Task: estimate the GGA-PBEsol result for SbBN2 [P3m1].
Answer: density of states within about 0.2 eV of the Fermi level 0.228 states/eV per atom and mean Fermi velocity 4.517 10⁵ m/s

Q: What does GGA-PBE give for Zr2Al3C4 [P63/mmc]?
A: The lattice constant a is 3.358 Å, the lattice constant c is 22.29 Å, the density is 4.752 g/cm³, the mean distance to the nearest neighbour is 2.117 Å, the shortest distance from Zr to its first shell of neighbours is 2.337 Å and the longest distance from Zr to its first shell of neighbours is 2.486 Å.
Experimentally, Zr2Al3C4 (P63/mmc) has a = 3.34 Å (film, in-plane X-ray diffraction). Experimentally, Zr2Al3C4 (P63mc) has a density of 4.73 g/cm³ (ceramic).

Task: estimate the HSE06@PBE result for Al2Ge4O11 [P-1] (-1% uniaxial strain along [010]).
Answer: theoretical band gap 4.20 eV

Task: estimate the GGA-PBEsol result for ReSSe [P-6m2].
Answer: density of states within about 0.2 eV of the Fermi level 0.838 states/eV per atom

Task: estimate the PBE0@PBE result for NaHgAsS3 [Cc].
Answer: theoretical band gap 3.10 eV

Q: What does MACE-MPA-0 (machine-learned potential) give for a sheet of VSe2 (on the lattice of NbSe2) (remark: without LO-TO splitting)?
A: The highest zone-center phonon is 284 cm⁻¹.

Task: estimate the WC result for MgSnN2 [R3m] (at p = 2.5 GPa).
Answer: volume 13.9 Å³ per atom

Task: estimate the GGA-PBE result for SiC [Pmm2] (ε_biax = +1.2% in the (010) plane).
Answer: density of states within about 0.2 eV of the Fermi level 0.146 states/eV per atom and mean in-plane stress, positive in tension 4.443 GPa

Task: estimate the optB88-vdW result for P2TeSe [R-3m].
Answer: elastic constant C33 90.86 GPa, elastic constant C44 44.06 GPa, Poisson's ratio (Hill average) 0.311, longitudinal speed of sound in a polycrystal 4.640 km/s, transverse speed of sound in a polycrystal 2.431 km/s and elastic Debye temperature 288.4 K

Q: What does GGA-PBEsol give for BAlAsSb [R3m]?
A: The hole mass (harmonic mean over directions) is 0.216 m_e.

Q: What does HSE06@PBE give for a sheet of CdS?
A: The ionization energy is 5.77 eV.

Task: estimate the r²SCAN result for In3Ga2AlP6 [Cm].
Answer: density 4.202 g/cm³, mean distance to the nearest neighbour 2.413 Å, lattice constant a 14.90 Å, lattice constant b 3.998 Å, lattice constant c 9.602 Å and β of the conventional cell 105.8 °

Task: estimate the GGA-PBEsol result for cubic perovskite CsCdF3 [Pm-3m].
Answer: electron effective mass 0.39 electron masses

Q: What does PET-OMat-S (machine-learned potential) give for Ba3CaP2O [P4/mmm]?
A: The lowest optical phonon at the zone centre (negative if imaginary) is -121.6 cm⁻¹.

Q: What does PW91 give for ordered Sc0.5In0.5N [P4/mmm]?
A: The shear modulus (Hill average) is 113.3 GPa, the Young's modulus (Hill average) is 281.2 GPa, the elastic constant C11 is 361.3 GPa, the elastic constant C12 is 68.22 GPa and the elastic constant C13 is 122.3 GPa.

Task: estimate the optB88-vdW result for ZrP [Fm-3m] (at 2.5 GPa).
Answer: volume 18.4 Å³ per atom
In experiments on ZrP (Fm-3m) at ambient pressure, the volume is 18.30 Å³/atom (diffraction).